Calculated properties

When cubic lanthanum aluminium oxide is calculated with PET-OMAD-S (machine-learned potential), the V/N is 10.9 A^3/atom. Measurements on it find a volume of 11.11 Å³/atom (diffraction).
When LaSm (#166) is calculated with GGA-PBEsol, the density is 7.204 g cm⁻³, the mean nearest-neighbour distance is 3.608 Å, the cell parameter a is 3.608 Å, the length of lattice vector c is 17.75 Å and the minimum pair distance r_min around Sm sites is 3.608 Å.